{"compound": "Ni2As2S3Se3", "space_group": "R3, No. 146", "method": "DFT-LDA", "remark": "doubtful: it includes the strain energy of another functional's geometry", "formation energy [eV/atom]": -0.2}
{"compound": "α-TeO2", "observed": "formation enthalpy = -323.3 kJ/mol (298 K, Barin thermochemical tables)", "method": "SevenNet-0 (machine-learned potential)", "formation energy [eV/atom]": -1.1}
{"compound": "IrPdGe", "space_group": "P4/nmm, No. 129", "method": "WC", "formation energy [eV/atom]": -0.2}
{"compound": "ZrCoAs", "space_group": "P-42m, No. 111", "method": "GGA-PBE", "formation energy [eV/atom]": -0.5}
{"compound": "Nb2TiVO8", "space_group": "Cm, No. 8", "method": "r²SCAN", "remark": "doubtful: it includes the strain energy of another functional's geometry", "formation energy [eV/atom]": -2.9}
{"compound": "RuCoRh", "space_group": "I4mm, No. 107", "method": "GGA-PBE", "remark": "doubtful: it includes the strain energy of another functional's geometry", "formation energy [eV/atom]": 0.1}
{"compound": "Cs3NbO8", "space_group": "I-42m", "method": "GGA-PBEsol", "formation energy [eV/atom]": -1.5}
{"compound": "LiPt6Cd", "space_group": "P4/mmm, No. 123", "method": "GGA-PBEsol", "formation energy [eV/atom]": -0.3}
{"compound": "ScCu2GaO4", "space_group": "P2/m", "method": "GGA-PBE", "formation energy [eV/atom]": -1.8}
{"compound": "TaMoIn6", "space_group": "P4/mmm, No. 123", "method": "GGA-PBE", "formation energy [eV/atom]": 0.3}
{"compound": "HgCo5O8", "space_group": "F-43m, No. 216", "method": "PBE+U", "formation energy [eV/atom]": -1.2}
{"compound": "ScIn3O6", "space_group": "R3, No. 146", "method": "DFT-LDA", "remark": "doubtful: it includes the strain energy of another functional's geometry", "formation energy [eV/atom]": -2.4}